Simulation summary

Task: estimate the r2SCAN+D3(BJ)-ATM+SOC result for KLiO in I4/mmm.
Answer: electron effective mass m* 0.52 m₀

Task: estimate the PBE result for Sn3S2Se in P-3m1.
Answer: wavenumber of the lowest-lying optical phonon at the Brillouin zone centre (negative if imaginary) -43.63 cm⁻¹

Q: What does PET-OMat-S (machine-learned potential) give for Hf2ZrTiN4 in Cm?
A: The V/N is 11 Å3/atom.

Q: What does PBE give for half-Heusler MgCuBi in F-43m?
A: The theoretical VBM–CBM gap is 0.0 eV.

Task: estimate the PBE result for Ca3PI3 in Pm-3m.
Answer: electron effective mass m* 0.38 m₀

Q: What does PBE give for anatase HfO2 in I41/amd (-2% biaxial strain in the (001) plane)?
A: The V/N is 14 Å3/atom.
In the lab, unstrained HfO2 (P21/c) shows a volume of 11.53 Å³/atom (diffraction).

Task: estimate the PBEsol result for Fe3CoB4 in Pm (uniaxially strained by -2.4% along [010]).
Answer: V/N 8 Å3/atom

Q: What does PET-OMat-S (machine-learned potential) give for Mg2PdZn in P4/mmm (uniaxial ε_[110] = -3%, ε_⊥ = 0) (remark: without LO-TO splitting)?
A: The highest Γ-point phonon frequency is 282 cm⁻¹.

Q: What does SevenNet-0 (machine-learned potential) give for CoCuZn4Hg4 in Cmm2 (uniaxial ε_[100] = -3.6%, ε_⊥ = 0)?
A: The E_strain is 8.526 meV atom⁻¹ and the uniaxial stress (tension positive) is -3.873 GPa.

Task: estimate the LDA result for MoAg in R-3m (remark: doubtful: it includes the strain energy of another functional's geometry).
Answer: ΔE_f 0.5 eV atom⁻¹

Task: estimate the MACE-MPA-0 (machine-learned potential) result for Hf2WVO8 in C2/m (-2% (001) biaxial strain).
Answer: V/N 12 Å3/atom

Task: estimate the PBEsol result for ZrTaC2 in P4/mmm.
Answer: density of electronic states g(E) within roughly 0.2 eV on either side of the Fermi level 0.283 states/eV per atom, average band velocity magnitude at E_F 7.419 10⁵ m/s, free-carrier plasma energy averaged over all directions 6.347 eV, bare in-plane plasma frequency ω_p,ab 6.240 eV, Drude plasma energy ħω_p along the c axis 6.556 eV and product of resistivity and electron mean free path, averaged over directions 9.861 10⁻¹⁶ Ω m²

Q: What does LDA give for GeSiN2O in Cc (+3% (001) biaxial strain)?
A: The theoretical VBM–CBM gap is 3.2 eV.

Task: estimate the rev-vdW-DF2 result for ZrTi3S4Se4 in P3m1.
Answer: density of electronic states g(E) within roughly 0.4 eV on either side of the Fermi level 0.280 states/eV per atom

Q: What does LAK give for WMo2N3 in P63/mmc (P = 2.5 GPa)?
A: The density of electronic states g(E) within roughly 0.4 eV on either side of the Fermi level is 0.443 states/eV per atom.

Q: What does PBE give for Zr5CuPb3 in P63/mcm (-1% (0001) biaxial strain)?
A: The out-of-plane strain normal to (0001) is 0.555 %.

Task: estimate the LDA result for SrCu2O2 in I41/amd.
Answer: V/N 14 Å3/atom

Task: estimate the revPBE+D3(BJ) result for Ga5AlN6 in Cm (-1.2% uniaxial strain along [010]).
Answer: harmonic mean of the directional hole effective masses 0.486 m₀

Task: estimate the PBE result for CuGaS2 in R3m.
Answer: V/N 20 Å3/atom
In the lab, CuGaS2 (I-42d) shows a volume of 18.72 Å³/atom (diffraction).

Task: estimate the r2SCAN+rVV10 result for WAs2 in C2/m.
Answer: density of electronic states g(E) within roughly 0.2 eV on either side of the Fermi level 0.356 states/eV per atom

Task: estimate the MACE-MPA-0 (machine-learned potential) result for Pb2NbSnO6 in P4/mmm.
Answer: V/N 14 Å3/atom

Q: What does PBEsol give for Hf2ZrTiO8 in P-42m (-0.75% (001) biaxial strain) (remark: without LO-TO splitting)?
A: The highest Γ-point phonon frequency is 735 cm⁻¹.

Task: estimate the LDA result for NbWSe2Te2 in P3m1 (-3% (0001) biaxial strain).
Answer: density of electronic states g(E) within roughly 0.2 eV on either side of the Fermi level 0.804 states/eV per atom, E_strain 24.22 meV atom⁻¹ and average in-plane stress (tensile positive) -5.366 GPa

Task: estimate the PBEsol result for TaNbC2 in P4/mmm.
Answer: lattice parameter along the a axis 3.148 angstrom, length of lattice vector c 4.434 angstrom, mass per unit volume 11.26 g/cm3 and mean distance to the closest neighbouring atom 2.217 angstrom

Task: estimate the LDA result for Cu2Ga2SSe3 in C2.
Answer: V/N 20 Å3/atom

Q: What does PET-OMAD-S (machine-learned potential) give for anatase TiO2 in I41/amd?
A: The modulus of rigidity (Hill average) is 54.10 GPa, the Young's modulus (Voigt–Reuss–Hill average) is 148.3 GPa, the elastic constant C11 is 359.6 GPa, the elastic constant C12 is 143.7 GPa, the elastic constant C13 is 148.4 GPa and the elastic constant C33 is 197.3 GPa.
In experiments on TiO2 (phase not stated), the Young's modulus is 290 GPa (ceramic). In experiments on TiO2 (rutile, P42/mnm), the shear modulus is 112.4 GPa (ultrasonic).

Task: estimate the r2SCAN result for Pb2ZrHfO6 in P4/mmm (remark: doubtful).
Answer: harmonic mean of the directional hole effective masses 1.615 m₀

Q: What does PET-OMat-S (machine-learned potential) give for W6Mo in Fmmm (remark: without LO-TO splitting)?
A: The highest Γ-point phonon frequency is 232 cm⁻¹.

Task: estimate the PBEsol result for Sc3TiO6 in P-62m.
Answer: net magnetic moment μ 0.1 μB per atom

Q: What does PBE give for rhombohedral perovskite CsGeCl3 (-0.75% (0001) biaxial strain) (remark: doubtful)?
A: The mean electronic dielectric constant ε_∞ is 3.753 and the long-wavelength index of refraction (isotropic average) is 1.937.

Task: estimate the PBE result for NaBiH6 in R-3 (+0.75% (0001) biaxial strain).
Answer: mass per unit volume 3.517 g/cm3, mean distance to the closest neighbouring atom 1.961 angstrom, shortest center-to-vertex distance in the Bi coordination polyhedron 1.913 angstrom and longest Bi bond length in the first coordination shell 1.913 angstrom

Task: estimate the PET-MAD-S 1.6 (machine-learned potential) result for NbW6 in Fmmm.
Answer: wavenumber of the lowest-lying optical phonon at the Brillouin zone centre (negative if imaginary) 49.49 cm⁻¹